DFT results

At the hybrid DFT (HSE06) level, an ordered In0.25Al0.75As0.75Sb0.25(11-20) slab in #160 (8.4 Å thick film) shows a calculated band gap of 1.59 eV. At the hybrid DFT (HSE06) level, a Pt3Al2(10-11) slab in #194 (8.8 Å thick film) shows a calculated band gap of 0.00 eV. According to HSE06@PBE, MgZn2Ga2O6 in #8 has a calculated band gap of 3.03 eV. At the hybrid DFT (HSE06) level, a freestanding sheet of SrPb2O2Cl2 in #12 (3L) shows a calculated band gap of 3.57 eV. At the HSE12 level, the (010) surface of LiAg3Ru2O6 in C2/m (8.9 Å film) shows a calculated band gap of 0.00 eV. When bulk LiAg3Ru2O6 (C2/m) is measured, the band gap is 0.1 eV (powder, optical conductivity). According to hybrid DFT (HSE06), a BaAu2GaAl(1 0 0) slab in #129 (4.6 Å thick film) has a calculated band gap of 0.00 eV. According to B3PW91, ZrMoWO8 in #9 has a calculated band gap of 4.83 eV. According to hybrid DFT (HSE06), AgSbS2 in #62 has a calculated band gap of 1.95 eV. Measurements on AgSbS2 (phase not stated) find a band gap of 1.72 eV.